Simulation summary

Task: estimate the GGA-PBEsol result for Sr2CrNbO6 [C2/m] (remark: not the ground state).
Answer: maximum local spin moment 2.343 μB

Q: What does r²SCAN+rVV10 give for RbFeSe2 [C2/c, #15] (-0.8% biaxial strain in the (010) plane)?
A: The maximum local spin moment is 3.471 μB.
When unstrained RbFeSe2 (C2/c) is measured, the ordered moment is 2.66 μB (for Fe, by neutron diffraction).

Task: estimate the LDA result for MnAlF5 [Immm] (+2.4% biaxial strain in the (100) plane).
Answer: maximum local spin moment 4.570 μB
Measurements on unstrained MnAlF5 (phase not stated) find an ordered moment of 4.05 μB (for Mn, 1.2 K).

Task: estimate the r²SCAN result for VInSbF6 [P3, #143].
Answer: maximum local spin moment 2.360 μB

Task: estimate the OFR2 result for CdMn2TiO6 [R3, #146] (on the lattice of CdMn2SnO6).
Answer: maximum local spin moment 4.403 μB

Q: What does r²SCAN give for CsLiMnTe2 [I-4m2, #119] (-1.6% biaxial strain in the (001) plane) (remark: not the ground state)?
A: The maximum local spin moment is 4.540 μB, the E_strain is 2.333 meV per atom and the mean in-plane normal stress in the tension-positive convention is -0.718 GPa.

Q: What does HSE06 give for EuLa2O4I [P4/mmm, #123]?
A: The maximum local spin moment is 6.014 μB.

Q: What does LDA give for LiSrCuF6 [P312, #149] (+2.25% uniaxial strain along [1-100])?
A: The maximum local spin moment is 1.036 μB, the E_strain is 0.820 meV per atom and the uniaxial stress (+ tensile, − compressive) is 0.941 GPa.